iridium trioxide (R-3c, #167), (11-20) in-plane biaxial strain of +1%
functional: r²SCAN
a-axis lattice constant: 4.857 Å
unit-cell parameter c: 12.91 Å
mass density: 9.138 g/cm3
average distance from each atom to its closest neighbor: 1.918 Å
minimum first-shell coordination distance d_min of O: 1.916 Å
first-shell O bond distance (max.): 1.923 Å

Co4NiRh (P-6m2, #187)
functional: GGA-PBEsol
formation energy from the elements: 0.1 eV atom⁻¹

cubic SrZrO3 (Pm-3m)
functional: r²SCAN
cell volume per atom: 14 Å³/atom
observed: SrZrO3 (Pnma): volume 13.79 Å³/atom (diffraction)

PdInSn (R3m), on the lattice of AgInSn
functional: r²SCAN
average distance from each atom to its closest neighbor: 2.815 Å
mean Pd-site bond distance (CN = 12): 3.079 Å